First-principles data

Crystal & Symmetry & Theory & Remark & Result & lab value \\
\hline
tetragonal Ga$_{2}$PdSc$_{2}$ & #127 & DFT (r2SCAN) & - & scandium 3d occupation number per atom 1.8; E$_{F}$-referenced center of mass of the occupied Sc 3d partial DOS -1.64 eV; palladium 4d occupation number per atom 9.2; E$_{F}$-referenced center of mass of the occupied Pd 4d partial DOS -3.26 eV; gallium 4s occupation number per atom 1.2; E$_{F}$-referenced center of mass of the occupied Ga 4s partial DOS -6.63 eV & - \\
rhombohedral DyTlTe$_{2}$ & #166 & r2SCAN+rVV10 shifted to the HSE06 gap & - & long-wavelength limit of the optical refractive index n$_{∞}$ 2.98; electronic contribution to the dielectric constant 8.87; RI at 589 nm 3.42; optical anisotropy Δn in the long-wavelength limit 0.073; birefringence (λ = 589 nm) 0.072; optical absorption edge at 1 μm⁻¹ (direct transitions only) 2.45 eV & - \\
tetragonal AgSr$_{3}$O$_{4}$ & #123 & DFT (r2SCAN) & - & Sr–O nearest-neighbor distance 2.34 angstrom; Ag–O nearest-neighbor distance 2.36 angstrom & - \\
tetragonal PtIrMg$_{2}$ & #123 & DFT (r2SCAN) & - & optical absorption per unit volume of a small spherical particle in water between 400 and 700 nm 22 μm²/μm³; optical absorption per unit volume of a small spherical particle in water between 700 and 1350 nm 4.0 μm²/μm³ & - \\
tetragonal PrPS$_{4}$ & #142 & r2SCAN shifted to the HSE06 gap & - & long-wavelength limit of the optical refractive index n$_{∞}$ 2.32; electronic contribution to the dielectric constant 5.36; RI at 589 nm 2.42; optical anisotropy Δn in the long-wavelength limit 0.037; birefringence (λ = 589 nm) 0.043; V$_{d}$ 17 & - \\
monoclinic AuZr$_{2}$ & #12 & DFT (r2SCAN) & - & volume per atom 21.1 A^3/atom & AuZr2 (I4/mmm): volume 20.52 Å³/atom (diffraction) \\
tetragonal AlCu$_{2}$MgLa & #119 & DFT (r2SCAN) & - & lanthanum 5d occupation number per atom 2.4; E$_{F}$-referenced center of mass of the occupied La 5d partial DOS -2.00 eV; lanthanum 4f occupation number per atom 0.2; E$_{F}$-referenced center of mass of the occupied La 4f partial DOS -1.52 eV; copper 3d occupation number per atom 9.7; E$_{F}$-referenced center of mass of the occupied Cu 3d partial DOS -3.22 eV & - \\
orthorhombic Tl$_{11}$Cd$_{2}$Cs$_{5}$ & #38 & DFT (r2SCAN) & - & minimum Cd–Cd interatomic distance 2.86 angstrom; minimum Tl–Tl interatomic distance 3.12 angstrom; Cd–Tl nearest-neighbor distance 3.23 angstrom; Cs–Tl nearest-neighbor distance 3.86 angstrom & - \\
triclinic FeLa$_{4}$Si & #2 & DFT (r2SCAN) & - & calculated band gap 0.00 eV & - \\
cubic Pt$_{6}$Ca$_{2}$B & #225 & DFT (r2SCAN) & - & Pt–B nearest-neighbor distance 2.14 angstrom; Ca–Pt nearest-neighbor distance 2.94 angstrom & - \\
B2 IrSc & - & DFT (r2SCAN) & - & imaginary part of the interband dielectric function at 0.5 eV 98; imaginary part of the interband dielectric function at 0.75 eV 78; imaginary part of the interband dielectric function at 1 eV 74; imaginary part of the interband dielectric function at 1.25 eV 41; imaginary part of the interband dielectric function at 1.5 eV 25; imaginary part of the interband dielectric function at 2 eV 12 & - \\
FeIrAs4 & P2/m & DFT (r2SCAN) & - & stiffness matrix element C$_{46}$ -8.4 GPa & - \\
Sc3Cu2In & P4/mmm & DFT (r2SCAN) & - & stiffness matrix element C$_{11}$ 129 GPa; stiffness matrix element C$_{12}$ 58.0 GPa; stiffness matrix element C$_{13}$ 75.0 GPa; stiffness matrix element C$_{33}$ 111 GPa; stiffness matrix element C$_{44}$ 60.5 GPa; stiffness matrix element C$_{66}$ 55.7 GPa & - \\
orthorhombic BiCa$_{3}$Sb & #59 & r2SCAN+rVV10 & - & mean atoms-in-molecules (AIM) charge on Ca 1.39 e; mean atoms-in-molecules (AIM) charge on Bi -2.06 e; mean atoms-in-molecules (AIM) charge on Sb -2.10 e & - \\
orthorhombic NiGeTe & #31 & DFT (r2SCAN) & - & Ni 3d PDOS at E$_{F}$ (states/eV/Ni atom) 0.45; Ge 4s PDOS at E$_{F}$ (states/eV/Ge atom) 0.085; Ge 4p PDOS at E$_{F}$ (states/eV/Ge atom) 0.22; Te 5s PDOS at E$_{F}$ (states/eV/Te atom) 0.040; Te 5p PDOS at E$_{F}$ (states/eV/Te atom) 0.34 & - \\
monoclinic TiAgTeO$_{6}$ & #15 & DFT (r2SCAN) & - & stiffness matrix element C$_{11}$ 255 GPa; stiffness matrix element C$_{12}$ 121 GPa; stiffness matrix element C$_{13}$ 56.4 GPa; stiffness matrix element C$_{22}$ 197 GPa; stiffness matrix element C$_{23}$ 33.8 GPa; stiffness matrix element C$_{33}$ 108 GPa & - \\
monoclinic WZr$_{5}$ & #8 & DFT (r2SCAN) & - & imaginary part of the interband dielectric function at 0.5 eV 119; imaginary part of the interband dielectric function at 0.75 eV 68; imaginary part of the interband dielectric function at 1 eV 41; imaginary part of the interband dielectric function at 1.25 eV 31; imaginary part of the interband dielectric function at 1.5 eV 25; imaginary part of the interband dielectric function at 2 eV 19 & - \\
InSeCl & P21/c & r2SCAN+rVV10 & - & indium 5s occupation number per atom 1.0; band center ε_5s − E$_{VBM}$ of occupied In states -5.32 eV; indium 5p occupation number per atom 1.5; selenium 4p occupation number per atom 4.4; band center ε_4p − E$_{VBM}$ of occupied Se states -1.56 eV; chlorine 3p occupation number per atom 5.4 & - \\
monoclinic Ni$_{2}$CoAs$_{4}$ & #12 & DFT (r2SCAN) & - & unsigned quadrupole coupling constant (QCC) of Ni 5.55 MHz; highest ν$_{NQR}$(Ni) 2.79 MHz & - \\
C11H10F3IN2O3S & P-1 & r2SCAN+rVV10 & - & unsigned quadrupole coupling constant (QCC) of I 3010 MHz; highest ν$_{NQR}$(I) 903 MHz & - \\
hexagonal Sc$_{5}$Ge$_{3}$ & #193 & DFT (r2SCAN) & - & ω$_{p}$ 1.69 eV; RMS Fermi velocity 1.98 ×10⁵ m/s; ρ$_{0}$ × λ 35.9 ×10⁻¹⁶ Ω m²; smallest principal plasma frequency 1.67 eV; maximum Drude plasma frequency 1.73 eV; product of resistivity and electron mean free path along the most favourable axis 29.8 ×10⁻¹⁶ Ω m² & - \\
monoclinic PaMn$_{2}$Na$_{2}$Se$_{6}$ & #12 & r2SCAN+rVV10 & - & Mn–Se nearest-neighbor distance 2.61 angstrom; Pa–Se nearest-neighbor distance 2.75 angstrom; Na–Se nearest-neighbor distance 2.91 angstrom & - \\
hexagonal Mn$_{3}$RbSb$_{5}$ & #191 & r2SCAN+rVV10 & - & magnitude of the Mn spin magnetic moment with spin-orbit coupling 3.22 μ_B & - \\
YAu2GaAl & P4/nmm & DFT (r2SCAN) & metallic, and in good metals electrons carry most of the heat & Pugh's ductility index (B/G) 3.29; v$_{l}$ 4.01 km/s; transverse elastic wave velocity v$_{t}$ 1.87 km/s; mean sound speed 2.10 km/s; Debye characteristic temperature 232 K; lower limit of lattice thermal conductivity 0.59 W m-1 K-1 & - \\
orthorhombic NbSr$_{3}$As$_{4}$ & #62 & r2SCAN+rVV10 & - & avg. Bader vol. (Sr) 20.5 Å3; avg. Bader vol. (Nb) 17.9 Å3; avg. Bader vol. (As) 36.1 Å3 & - \\
monoclinic Zr$_{5}$HfC$_{5}$ & #12 & DFT (r2SCAN) & - & hafnium 5d occupation number per atom 2.8; zirconium 4d occupation number per atom 2.8; carbon 2p occupation number per atom 3.3; E$_{F}$-referenced center of mass of the occupied C 2p partial DOS -2.86 eV & - \\
monoclinic Mo$_{2}$PrSbO$_{9}$ & #15 & DFT (r2SCAN) & - & hole effective mass at 18° from the c axis 5.8 m0; m$_{h}$* (18° from a*) 20 m0; hole effective mass along the b axis 40 m0 & - \\
cubic VCa$_{2}$H$_{6}$ & #225 & r2SCAN shifted to the HSE06 gap & - & optical absorption edge at 10 μm⁻¹ (direct transitions only) 3.45 eV; absorption coefficient at 589 nm from direct transitions 0.00 per μm; maximum theoretical PV efficiency for a 0.5-micrometer-thick absorber (direct absorption only) 2.3 % & - \\
ScMo13P9 & P-6m2 & DFT (r2SCAN) & - & Sc-site V$_{zz}$ 0.62 ×10²¹ V/m²; scandium electric field gradient (EFG) asymmetry parameter 0.00; unsigned quadrupole coupling constant (QCC) of Sc 3.32 MHz; highest ν$_{NQR}$(Sc) 0.712 MHz & - \\
Ba2Au2Ge & C2/m & DFT (r2SCAN) & - & calculated band gap with SOC 0.00 eV & - \\
monoclinic Ac$_{2}$PrK$_{3}$Se$_{6}$ & #12 & r2SCAN+rVV10 & - & ΔE$_{f}$ -2.07 eV per atom & - \\
triclinic MoCoSr$_{2}$O$_{6}$ & #2 & r2SCAN+U & - & highest spin moment in any atom-centred sphere 2.61 μ_B & - \\